DFT results

- hexagonal Nb4SiGeC2 (P-6m2): HSE06 calculated band gap 0.0 eV
- rhombohedral ordered Ga0.5Al0.5O (R-3m), uniaxial strain ε = +2.4% along [1-100]: PET-MAD-S 1.6 (machine-learned potential) volume 10 Å³/atom
- trigonal ZrNbGeS6 (P3m1): rVV10 lowest optical phonon at the zone centre (negative if imaginary) 27.03 cm⁻¹
- trigonal W2TiMoTe8 (P3m1): vdW-DF-cx calculated band gap 0.0 eV
- monoclinic Al3GaGeO8 (Cm): PBEsol volume 10 Å³/atom
- RhGe2 (Pnnm): PBEsol (remark: without LO-TO splitting) highest zone-center phonon frequency 256 cm-1
- rhombohedral Na2LaO6I (R-3), (11-20) biaxial strain, ε∥ = +2%, ε⊥ = 0: PBEsol calculated band gap 2.4 eV
- Pb3CGe2 (I-4m2): r2SCAN formation energy 0.7 eV/atom
- Ba3Sc2ZrO9 (P-3m1), +4.5% biaxial strain in the (11-20) plane, other dimensions held: MACE-MPA-0 (machine-learned potential) lowest optical phonon at the zone centre (negative if imaginary) 48.06 cm⁻¹
- orthorhombic MgScPdZn (Imm2): HISS density of states within about 0.4 eV of the Fermi level 0.438 states/eV per atom
- tetragonal MgZnGaAl2 (I4mm): PET-OMAD-S (machine-learned potential) elastic constant C44 22.47 GPa, Poisson's ratio (Hill average) 0.330, longitudinal speed of sound in a polycrystal 4.934 km/s, transverse speed of sound in a polycrystal 2.484 km/s, elastic Debye temperature 316.4 K
- rhombohedral In2Ga5Sb7 (R3m): PBEsol volume 30 Å³/atom
- rhombohedral HfNbC2 (R3m), at the lattice parameters of TiNbC2: PBEsol lowest optical phonon at the zone centre (negative if imaginary) 171.8 cm⁻¹
- tetragonal ScGaAl2N4 (P-42m): PBEsol long-wavelength refractive index (mean over directions) 2.389, birefringence (extraordinary less ordinary index) 0.015
- Cu2GeSTe2 (Imm2): r2SCAN formation energy -0.2 eV/atom
- rhombohedral Sn4P7N (R3): optB88-vdW (remark: doubtful: it includes the strain energy of another functional's geometry) formation energy 0.1 eV/atom
- tetragonal CoRuAg (I4mm): BEEF-vdW (remark: doubtful) formation energy 0.4 eV/atom
- hexagonal MoN2 (P63/mmc), 10 GPa: r2SCAN lowest optical phonon at the zone centre (negative if imaginary) 160.2 cm⁻¹, mean lattice thermal conductivity at 300 K 144.8 W/(m K), lattice thermal conductivity across the c axis at 300 K 136.8 W/(m K), lattice thermal conductivity along the c axis at 300 K 160.8 W/(m K), mean lattice thermal conductivity at 300 K with a single isotope of each element 212.0 W/(m K)
- tetragonal TaNbCo4Al6 (I4/mmm), at the lattice parameters of TaNbRh4Al6: r2SCAN+rVV10 calculated band gap 0.0 eV
- trigonal PbAl2Si2O8 (P-3): LDA formation energy -3.0 eV/atom
- orthorhombic Mo2Pd5Ir (Amm2), +1.12% [100]/[001] shear strain: r2SCAN density of states within about 0.2 eV of the Fermi level 0.725 states/eV per atom, energy relative to the unstrained cell 0.428 meV/atom, shear stress 0.833 GPa
- tetragonal Ga4NAs2Sb (I-4): SevenNet-l3i5+D3(BJ) (machine-learned potential) shear modulus (Hill average) 21.51 GPa, Young's modulus (Hill average) 58.27 GPa, elastic constant C11 82.97 GPa, elastic constant C12 56.66 GPa, elastic constant C13 58.36 GPa, elastic constant C33 87.64 GPa
- Zr3PdPtNiAl3 (P-6): PBEsol volume 17 Å³/atom
- rhombohedral Mg2YNbO6 (R3): r2SCAN calculated band gap 4.3 eV
- tetragonal La2Mn2O3Te2 (I4/mmm), at the lattice parameters of La2Mn2O3Se2: LAK largest spin moment on one atom 4.277 μB
- tetragonal Ta2Cu (I4/mcm): r2SCAN density of states within about 0.2 eV of the Fermi level 0.669 states/eV per atom, Drude plasma energy (mean over directions) 3.594 eV, Drude plasma energy (in the basal plane) 3.487 eV, Drude plasma energy (along c) 3.800 eV, resistivity times mean free path, ρλ (mean over directions) 14.35 10⁻¹⁶ Ω m², resistivity times mean free path, ρλ (in the basal plane) 15.32 10⁻¹⁶ Ω m²
- tetragonal ZrNb2Mo3 (P4/mmm), at the lattice parameters of TiNb2Mo3: r2SCAN density of states within about 0.2 eV of the Fermi level 0.903 states/eV per atom, Drude plasma energy (mean over directions) 7.864 eV, Drude plasma energy (in the basal plane) 8.147 eV, Drude plasma energy (along c) 7.264 eV, resistivity times mean free path, ρλ (mean over directions) 6.103 10⁻¹⁶ Ω m², resistivity times mean free path, ρλ (in the basal plane) 5.732 10⁻¹⁶ Ω m²
- trigonal CuCdZnO3 (P-3m1): LDA density of states within about 0.4 eV of the Fermi level 0.449 states/eV per atom, spin polarisation near the Fermi level -51.25 %, largest spin moment on one atom 0.553 μB
- tetragonal ScNi2Si2 (I4/mmm): PBEsol density of states within about 0.4 eV of the Fermi level 0.659 states/eV per atom, highest zone-centre vibration of the computed cell 489.4 cm⁻¹
- tetragonal MoIr (P4/mmm): LDA volume 14 Å³/atom; vs experiment: MoIr (Pmma): volume = 14.64 Å³/atom (diffraction)
- orthorhombic ordered Sn0.25Si0.75 (Pmmn): HSE06 volume 23 Å³/atom
- tetragonal CsCdCl2Br (P4/mmm): r2SCAN+D4 static dielectric constant 11